Calculated properties

MACE-MPA-0+D3(BJ) (machine-learned potential) predicts that ordered ZnTe₀.₂₅S₀.₇₅ (space group P4̄3m) has an excess enthalpy over a mechanical mixture of F4̄3m ZnTe and F4̄3m ZnS of 63.42 meV atom⁻¹.
PET-MAD-S 1.6 (machine-learned potential) predicts that the (001) surface of rock-salt ScN (space group Fm-3m) (13.5 Å film) has a surface energy of 1.47 J m-2.
DFT-PBEsol gives the AgAlCo (112̄0) surface (space group P3m1) (5.6 Å thick film) an E_vac − EF of 4.03 eV.
optB88-vdW gives a sheet of BiSbBr6 (space group R3) (1 layer) a conduction band minimum below the vacuum level of 4.67 eV.
BLYP gives the fcc Ir (111) surface (8.9 Å thick film) an E_vac − EF of 5.19 eV. Experiment gives the (111) surface of Ir (Fm-3m) a work function of 5.76 eV (fcc, single crystal, (111) face, field emission retarding potential).
PBE0@PBE gives the beta-Ga₂O₃ (100) surface (space group C2/m) (17.9 Å thick film) a conduction band minimum below the vacuum level of 4.04 eV. As measured, it has an electron affinity of 4 eV (single crystal, (100) face, photoemission spectroscopy).
DFT-PBE predicts that the (010) surface of InAl5 (space group C2/m) (9.1 Å film) (remark: doubtful) has a D(E) averaged from about 0.2 eV below to about 0.2 eV above EF of 0.583 states/eV per atom.
DFT-PBEsol gives ordered LaGa₀.₅Al₀.₅O₃ (space group I4/m) a formation energy from the elements of -3.09 eV atom⁻¹.
DFT-r2SCAN gives the β-Cu₂HgI₄ (101) surface (space group I4̄2m) (16.2 Å thick film) a conduction band minimum below the vacuum level of 4.24 eV.
DFT-PBEsol predicts that Cr12CdHgGe2 (space group Fm-3) has a theoretical density of 9.023 g/cc, a mean nearest-neighbour (NN) spacing of 2.214 Å, a length of lattice vector a of 9.270 Å, a mean Cd–neighbor distance (12 nearest neighbors) of 2.643 Å and a mean Hg–neighbor distance (12 nearest neighbors) of 2.646 Å.
DFT-PBEsol gives a Te-on-P substitution (Te_P) (next to 4 In) in ordered In₀.₈Al₀.₂P (space group I4̄) (site fraction 1/15) a substitutional energy of 1.01 eV.
DFT-PBEsol gives Zr4TaC5 (space group I4/mmm) (remark: without LO-TO splitting) a top zone-centre optical mode of 651 cm-1.